We ran RPBE on the (112) surface of LuNiGa4 (space group Cmcm) (remark: on (112), C next to Ni, O to Ga and Lu) and found that its RPBE activation energy for CO₂* dissociation is 0.62 eV, its dissociative adsorption barrier of gas-phase CO₂ (RPBE) is 0.226 eV, its RPBE dissociative adsorption energy of CO₂ (adjacent fragments) is -0.95 eV and its ETS for CO₂ dissociation in RPBE is 0.23 eV.

We ran r²SCAN+rVV10 on Ag₂MgSiTe₄ (space group I4̄2m, tetragonal) and found that its hydrogenic donor ionization energy ED is 22.3 meV, its effective donor Bohr radius aD is 32.9 Å and its ε_static (point-charge screening) is 9.8.

When β-As₂Te₃ is calculated with optB86b-vdW, the calculated band gap is 0.11 eV. Measurements on As2Te3 (monoclinic, C2/m) find a band gap of 1.0 eV (0 K).

We ran r2SCAN on intermetallic Y₂FeAl₈ (space group P4/mmm, tetragonal) and found that its enthalpy of formation is -0.38 eV/atom.

When intermetallic FePd₂Au (space group P4/mmm, tetragonal) is calculated with OFR2, the calculated band gap is 0.00 eV.

We ran PET-MAD on a (121) slab of intermetallic ThMnAl (space group Imma, orthorhombic) and found that its non-dissociative CH₄ adsorption energy for structures optimised and evaluated with a machine-learning interatomic potential is -0.32 eV.

We ran r2SCAN on a (311) slab of rubidium silver telluride (RbAg₃Te₂) (space group C2/m, monoclinic) and found that its E_surf is 0.30 J/m^2.

We ran r2SCAN on a (101̄2) slab of intermetallic MgPdAl (space group P6₃/mmc, hexagonal) and found that its E_vac − EF is 4.13 eV.

We ran G0W0 with spin-orbit coupling on InSbSe (space group Pm, monoclinic) and found that its calculated band gap is 1.57 eV.

We ran DD-r²SCANH with spin-orbit coupling on SbAsSe₃ (space group Pnma, orthorhombic) and found that its lowest direct band-to-band transition energy minus band gap in DD-r2SCANH is 0.05 eV.

When a (013) slab of intermetallic Mg₆GaSn₂ (space group Immm, orthorhombic) is calculated with r2SCAN, the E_vac − EF is 3.79 eV.

When molybdenum oxide (Mo₂O₅) (space group Pmmn, orthorhombic) is calculated with r²SCAN+U, the atomic volume is 13.8 Å^3/atom.

When intermetallic Y₃Cu₂Ga (space group P2₁/m, monoclinic) is calculated with r²SCAN+rVV10, the net magnetic moment μ is 0.00 Bohr magnetons per atom.

We ran r2SCAN on Hg15Cd16NiO16Se16 (space group P1) (remark: the magnetic order is undecided) and found that its net magnetic moment μ is 0.03 Bohr magnetons per atom.

When MgMoN2 (space group P63/mmc) is calculated with PBEsol, the atomic volume is 9.6 Å^3/atom. In the lab, it shows a volume of 9.68 Å³/atom (298 K, diffraction).

When barium tin oxide (Ba₂Sn₃O₈) (space group C2/m, monoclinic) is calculated with HSE06, the calculated direct band gap is 4.40 eV and the calculated band gap with SOC is 3.87 eV.